First-principles data

| compound | space group | case | method | mean atomic volume [Å³ per atom] | experiment |
|---|---|---|---|---|---|
| cubic As2 Te3 | No. 199 | - | r²SCAN | 57.2 | As2 Te3 (C2/m): volume = 28.47 Å³/atom (diffraction) |
| hexagonal Cr1 Cu1 O4 Ti1 | No. 173 | - | r2SCAN+U | 10.8 | - |
| NiAs-type CrSe | - | - | r²SCAN | 19.3 | volume = 17.69 Å³/atom (diffraction) |
| orthorhombic Cr1 Nb2 S6 Ta9 | No. 28 | - | vdW-DF3-opt2 | 17.0 | - |
| trigonal Cd6 Cs1 Te8 Tl3 | No. 164 | - | r2SCAN+rVV10 | 34.8 | - |
| orthorhombic N4 Ta2 Zn1 | No. 46 | - | r²SCAN | 12.0 | - |
| trigonal Ca1 Hf2 N4 Zn1 | No. 164 | - | r²SCAN | 13.4 | - |
| tetragonal Ag2 Ga1 Ir1 | No. 99 | - | r²SCAN | 15.6 | - |
| SrLa2Re4O12 | R3 | no spin | HSE | 13.4 | - |
| triclinic Bi2 O1 Ta2 | No. 1 | - | r2SCAN+rVV10 | 23.2 | - |
| orthorhombic As2 Pd1 S4 | No. 29 | - | r2SCAN+rVV10 | 21.8 | - |
| orthorhombic H1 Mg1 Si1 Y1 | No. 62 | - | r2SCAN+rVV10 | 16.4 | - |
| orthorhombic Cs1 F1 O2 Se1 | No. 62 | - | r²SCAN | 20.4 | - |
| perovskite SrHfS3 | No. 62 | - | r2SCANh | 22.8 | - |
| trigonal Bi2 C1 | No. 164 | - | HSE06+D3 | 25.5 | - |
| orthorhombic K1 Mo3 O9 Si2 | No. 40 | - | r²SCAN | 12.8 | - |
| orthorhombic Cr1 Ge4 | No. 51 | - | r²SCAN | 21.1 | - |
| tetragonal Al1 K2 Ni1 O4 | No. 82 | - | r2SCAN+U | 14.6 | - |
| monoclinic Ni3 O5 Zr1 | No. 14 | - | r2SCAN+U | 10.5 | - |
| GaAl2V3O12 | I-4 | - | HSE | 20.9 | - |
| rhombohedral Mo3 N2 | No. 166 | - | r²SCAN | 11.2 | - |
| monoclinic Lu2 O5 Zn2 | No. 10 | - | r²SCAN | 12.8 | - |
| PdGeO3 | C2/c | no spin | r²SCAN | 10.4 | - |
| hexagonal Cs1 Fe2 O4 | No. 182 | - | r2SCAN+U | 18.4 | - |